Calculations on potassium lead chromium chloride (KPbCrCl6) in P312, #149 with HSE06 yield a sizes of the largest moments within atomic spheres (Cr) of 2.77 μB.

Calculations on Ba3NiSb2O9 in P6_3mc, #186 with HSE06 yield a sizes of the largest moments within atomic spheres (Ni) of 1.70 μB.

Calculations on CuFe2H2As2O10 in P-1 with HSE06 yield a sizes of the largest moments within atomic spheres (Fe) of 3.93 μB, a sizes of the largest moments within atomic spheres (Cu) of 0.72 μB and a sizes of the largest moments within atomic spheres (O) of 0.31 μB.

With HSE06, we obtain for potassium lithium cobalt oxide (KLiCoO3) in Cmcm, #63 a sizes of the largest moments within atomic spheres (Co) of 2.10 μB and a sizes of the largest moments within atomic spheres (O) of 0.50 μB.

Calculations on Rb2CuBr3Cl in Immm with HSE06 yield a sizes of the largest moments within atomic spheres (Cu) of 0.62 μB.

Calculations on strontium yttrium copper oxide (SrYCu2O5) in P4/mmm, #123 with HSE06 yield a sizes of the largest moments within atomic spheres (Cu) of 0.81 μB and a sizes of the largest moments within atomic spheres (O) of 0.38 μB.

Calculations on iron indium oxide (FeInO3) in Pnma, #62 with HSE06 yield a sizes of the largest moments within atomic spheres (Fe) of 4.00 μB.

Calculations on LaZnNiFeO6 in Cm, #8 with HSE06 yield a sizes of the largest moments within atomic spheres (Fe) of 3.09 μB and a sizes of the largest moments within atomic spheres (Ni) of 1.50 μB.

Calculations on Ca2CuO2Cl2 in I4/mmm with HSE06 yield a sizes of the largest moments within atomic spheres (Cu) of 0.67 μB. Measurements on Ca2CuO2Cl2 (I4/mmm) find an ordered moment of 0.25 μB (for Cu, neutron diffraction).

Calculations on CuH2P2O7 in C2/c with HSE06 yield a sizes of the largest moments within atomic spheres (Cu) of 0.78 μB.

With HSE06, we obtain for TlSrLaCuO5 in P4mm, #99 a sizes of the largest moments within atomic spheres (Cu) of 0.67 μB.

With HSE06, we obtain for rubidium thorium oxide (Rb5ThO5) in C2/m, #12 a sizes of the largest moments within atomic spheres (O) of 0.39 μB.

Calculations on calcium iron chloride (Ca3FeCl8) in C222, #21 with HSE06 yield a sizes of the largest moments within atomic spheres (Fe) of 3.62 μB.

With HSE06, we obtain for barium bismuth copper oxide (Ba4Bi3CuO12) in Im-3m, #229 a sizes of the largest moments within atomic spheres (Cu) of 0.54 μB.

With HSE06, we obtain for FeTi2(PO4)3 in R-3c, #167 a sizes of the largest moments within atomic spheres (Fe) of 3.59 μB and a sizes of the largest moments within atomic spheres (Ti) of 0.36 μB.

With HSE06, we obtain for Cs3Mn2I8 in R-3m a sizes of the largest moments within atomic spheres (Mn) of 4.40 μB.

Calculations on potassium manganese oxide (KMn2O4) in P-1, #2 with HSE06 yield a sizes of the largest moments within atomic spheres (Mn) of 3.30 μB.

With HSE06, we obtain for silver zinc gold chloride (Ag2ZnAuCl6) in P1, #1 a sizes of the largest moments within atomic spheres (Au) of 0.46 μB and a sizes of the largest moments within atomic spheres (Cl) of 0.13 μB.

Calculations on cesium barium manganese oxide (CsBaMnO4) in Pnma, #62 with HSE06 yield a sizes of the largest moments within atomic spheres (Mn) of 1.56 μB.

With HSE06, we obtain for MnFe2(PO4)3 in C2/c, #15 a sizes of the largest moments within atomic spheres (Fe) of 4.01 μB, a sizes of the largest moments within atomic spheres (Mn) of 3.48 μB and a sizes of the largest moments within atomic spheres (O) of 0.10 μB.

With HSE06, we obtain for sodium manganese oxide (Na6MnO4) in P6_3mc, #186 a sizes of the largest moments within atomic spheres (Mn) of 3.93 μB.

Calculations on silver rhodium fluoride (Ag2RhF8) in C2/m, #12 with HSE06 yield a sizes of the largest moments within atomic spheres (Rh) of 0.63 μB, a sizes of the largest moments within atomic spheres (Ag) of 0.60 μB and a sizes of the largest moments within atomic spheres (F) of 0.13 μB.

Calculations on KFeBP2O8(OH) in P2_1/c, #14 with HSE06 yield a sizes of the largest moments within atomic spheres (Fe) of 4.09 μB.

With HSE06, we obtain for gadolinium chromium fluoride (GdCrF6) in R-3, #148 a sizes of the largest moments within atomic spheres (Gd) of 6.85 μB and a sizes of the largest moments within atomic spheres (Cr) of 2.43 μB.